Calculated properties

formula, space group, system, theory, remark, result, observed
Ta2VMoP4, "Pm, no. 6", -, PET-OMat-S (machine-learned potential), -, E_form -0.7 eV per atom, -
Rh5Ni, "P-6m2, no. 187", -, PET-OMat-S (machine-learned potential), without LO-TO splitting, top zone-centre optical mode 252 cm-1, -
ZrSiC2, "P63mc, no. 186", -, PBE, -, reciprocal of the direction-averaged inverse hole effective mass 0.246 m₀, -
ZrW3C4, "R-3m, no. 166", -, r²SCAN, -, lowest optical phonon frequency at Γ (imaginary shown as negative) -73.15 cm-1, -
ordered In0.5Al1.5NP, "Pm, no. 6", on the lattice of GaAl3N2P2, PBE, -, theoretical minimum direct band gap 0.210 eV, -
Ba2TiRuO6, "Fm-3m, no. 225", -, optB86b-vdW, -, volume per atom 13 Å3/atom, -
RbOH, Cmcm, -2% biaxial strain in the (001) plane, PBE, -, a-axis lattice constant 4.135 Å; cell parameter along the b axis 12.21 Å; c 4.260 Å; volumetric mass density 3.165 g/cm³; ⟨d_NN⟩ 1.571 Å; shortest center-to-vertex distance in the Rb coordination polyhedron 2.766 Å, "unstrained RbOH (B33, Cmcm): density = 3.203 g/cm³"
ordered Sb2Al0.5Ga0.5N3, "Cm, no. 8", -, PBE, -, electron band mass 1.25 m₀, -
ordered Mg0.25Zn0.75Te, "I-42m, no. 121", -, PET-MAD-S 1.6 (machine-learned potential), -, volume per atom 30 Å3/atom, -
PbZnS2, "R-3m, no. 166", -, PBE, -, volume per atom 21 Å3/atom, -
pre-perovskite lead titanate, "I4/m, no. 87", -, PBEsol, -, theoretical minimum direct band gap 2.359 eV, -
wurtzite gallium arsenide, "P63mc, no. 186", -, Tersoff (force field), -, elastic stiffness constant C44 38.26 GPa, -
CrMnV2O7, "C2, no. 5", -, PBEsol, -, theoretical bandgap 0.0 eV, -
palladium disulfide, "Pa-3, no. 205", on the lattice of PdSe2, rVV10, -, average DOS within approximately ±0.4 eV of the Fermi level 0.650 states/eV per atom; elastic stiffness constant C11 -2.32 GPa; elastic stiffness constant C12 53.76 GPa; elastic stiffness constant C44 24.69 GPa, -
CoMnBO4, P21/c, -, PBE+U, -, total magnetic moment per atom 0.0 Bohr magnetons per atom, -
AlGa3P3N, R3m, -, PET-OMAD-S (machine-learned potential), -, volume per atom 18 Å3/atom, -
Sr2HfSnO6, "C2/m, no. 12", -, PBE, -, volume per atom 14 Å3/atom, -
InGaS2, -, sheet, LDA, doubtful, E_vac − E_CBM 4.6 eV, -
Pb2ZrNbO6, "P4/mmm, no. 123", at 4 GPa, r²SCAN, -, ΔV/V -2.088 %, -
rock salt magnesium sulfide, "Fm-3m, no. 225", -, HSEsol, -, theoretical bandgap 3.8 eV, -
MgHf2O5, "Cmcm, no. 63", "+2.25% uniaxial strain along [001], other dimensions held", PBEsol, doubtful, reciprocal of the direction-averaged inverse hole effective mass 1.066 m₀; energy difference ΔE with respect to the unstrained lattice 4.740 meV per atom, -
hcp cadmium, -, +1.5% uniaxial strain along [11-20], PET-MAD-S 1.6 (machine-learned potential), -, volume per atom 22 Å3/atom, unstrained Cd (P63/mmc): volume = 21.59 Å³/atom (diffraction)
In3GaTe4, -, sheet, HSE06, -, E_vac − E_CBM 3.9 eV, -
Sr2ZrVO6, "P4/mmm, no. 123", -, PBE, doubtful: it includes the strain energy of another functional's geometry, E_form -2.9 eV per atom, -